Computed values

BEEF-vdW predicts that Sc4SiPS2 (Cmme) has a N(E) within ~0.4 eV of EF of 0.265 states/eV per atom. r²SCAN gives LaCu2BiS4 (P2/m) an enthalpy of formation of -0.83 eV/atom. In the lab, NbSi2 (P6422) shows a volume of 14.60 Å³/atom (diffraction). r2SCAN+rVV10 gives C40 niobium disilicide (P6_422) a cell volume per atom of 14.5 A^3/atom. rev-vdW-DF2 gives monoclinic C2H3HgClN (P2_1/m) a reflectivity at 589 nm of 12.54 %, a n at 589 nm of 2.082, an Im(ñ) at 589 nm of 0.151, a n at 193 nm of 1.664 and an Im(ñ) at 193 nm of 0.853. rVV10 predicts that C2H8IN (C2/m) (remark: without LO-TO splitting) has an ω_max(Γ) of 3063 1/cm. GGA-PBEsol predicts that tetragonal Ag8Ta (I4/mmm) has a N(E) within ~0.2 eV of EF of 0.612 states/eV per atom, a shear modulus (VRH average) of 32.88 GPa, a polycrystalline Young's modulus (Hill) of 90.95 GPa, an elastic tensor component C11 of 168.4 GPa, an elastic tensor component C12 of 88.58 GPa and an elastic tensor component C13 of 128.7 GPa. r²SCAN gives cubic NiBaSi (P2_13) (in the unit cell of BaPdSi) a N(E) within ~0.4 eV of EF of 0.399 states/eV per atom. HSE predicts that orthorhombic AuLaS2 (Pnnm) has a lattice constant a of 6.325 Å, a lattice parameter b of 7.328 Å, a c-axis length of 4.444 Å, a density of 6.449 g/cm^3 and a mean nearest-neighbor separation of 2.464 Å. MS-B86bl gives Ca5Au4Al (P4/mmm) (remark: doubtful: it includes the strain energy of another functional's geometry) an enthalpy of formation of -0.61 eV/atom. HSE predicts that Zn2VSe4 (I-4) has a net magnetic moment μ of 0.14 μB per atom. MACE-MPA-0 (machine-learned potential) gives CsCl-type HfNi a total-energy difference E − E_P31m of 2.210 meV per atom. PET-OMat-S+D3(BJ) (machine-learned potential) gives monoclinic Sb2Ga2S5Se (C2) a shear modulus (VRH average) of 15.87 GPa, a polycrystalline Young's modulus (Hill) of 41.38 GPa, a Poisson's ratio νH in the Hill approximation of 0.304, a polycrystalline longitudinal elastic wave velocity vl of 3.653 km s⁻¹, a polycrystalline shear wave velocity of 1.938 km s⁻¹ and a Debye temperature ΘD from the average sound velocity of 222.1 K. HSEsol predicts that rhombohedral Sn6AuAg2Ni3Pd3 (R3) has a N(E) within ~0.4 eV of EF of 0.264 states/eV per atom. GGA-PBEsol predicts that LiIO3 (P63) (+2% uniaxial strain along [0001], other dimensions held) has a mean nearest-neighbor separation of 1.881 Å, a shortest center-to-vertex distance in the I coordination polyhedron of 1.832 Å and a longest I bond length in the first coordination shell of 1.832 Å. HSE predicts that trigonal Nb4Ca2Ba3O15 (P3m1) has a density of 5.585 g/cm^3, a mean nearest-neighbor separation of 2.051 Å, a lattice constant a of 5.708 Å and a c-axis length of 11.63 Å. mBEEF gives Sr2IrPtSi2 (P-4m2) (+3.6% shear strain between [100] and [001]) a N(E) within ~0.2 eV of EF of 0.275 states/eV per atom, a strain energy per atom of 1.798 meV per atom and a shear stress of 0.645 GPa. SevenNet-0 (machine-learned potential) predicts that tetragonal CoFeV10 (I4/mmm) has a min. optical phonon freq. at Γ (imag. as negative) of -29.07 1/cm. Experiment gives MgS (Fm-3m) a density of 2.7 g/cm³. r²SCAN gives MgS (P63mc) (started as P63mc) a lattice constant a of 4.000 Å, a c-axis length of 52.15 Å, a density of 2.073 g/cm^3, a mean nearest-neighbor separation of 2.447 Å and a d_min(Mg–any atom) of 2.443 Å. In the lab, unstrained SiO2 (phase not stated) shows a band gap of 9.0 eV (300 K). DSH gives high tridymite (silicon dioxide) (shear strain of +1.2% between the [1-100] and [0001] directions) a theoretical E_gap of 10.56 eV. PET-OMat-S (machine-learned potential) predicts that cubic Au2Ge (Fm-3m) (in the unit cell of Au2Si) has a shear modulus (VRH average) of 32.57 GPa, a polycrystalline Young's modulus (Hill) of 91.00 GPa, an elastic tensor component C11 of 195.0 GPa, an elastic tensor component C12 of 123.8 GPa, an elastic tensor component C44 of 30.68 GPa and a Poisson's ratio νH in the Hill approximation of 0.397. evGW@r2SCAN gives monoclinic Ti2KCsO12I2 (C2) ((001)-plane biaxial strain: +0.8%) a theoretical E_gap of 5.62 eV. LDA predicts that rhombohedral GaAu3Ca2 (R-3m) (in the unit cell of Ca2Pd3Ga) has a N(E) within ~0.2 eV of EF of 0.424 states/eV per atom. PET-OMat-S (machine-learned potential) gives orthorhombic HgCuAgGeTe4 (Ama2) (remark: without LO-TO splitting) an ω_max(Γ) of 179 1/cm. PET-OMAD-S (machine-learned potential) predicts that triclinic Al4B2N2As3P (P1) (under 10 GPa pressure) has a cell volume per atom of 13.8 A^3/atom. LDA predicts that triclinic C10H6S2 (P-1) (under 1 GPa pressure) has an electron effective mass of 1.42 m₀. In the lab, unstrained BN (hexagonal, P63/mmc) shows a band gap of 5.9 eV (direct). N12-SX gives BN (Fmm2) (+3% shear strain between [100] and [010]) a theoretical E_gap of 4.75 eV. optB88-vdW predicts that Zr5TaSi4 (P4/m) has a N(E) within ~0.2 eV of EF of 0.639 states/eV per atom. GGA-PBEsol predicts that tetragonal Li3Ag5 (P4/mmm) has an enthalpy of formation of -0.05 eV/atom. LDA predicts that triclinic Pb4Sr2O4BrCl3 (P1) has a theoretical minimum direct band gap of 2.360 eV. r2SCAN+D3(BJ) predicts that monoclinic C10H16N4O4 (P2_1/c) (under 3 GPa pressure) has a longest N bond length in the first coordination shell of 1.154 Å and a volume strain εV of -11.06 %. GGA-PBEsol gives orthorhombic CoFePd2 (Imm2) a theoretical E_gap of 0.00 eV. r²SCAN predicts that β-iron disilicide ((100)-plane biaxial strain: -1.5%) (remark: doubtful) has an electron effective mass of 7.55 m₀.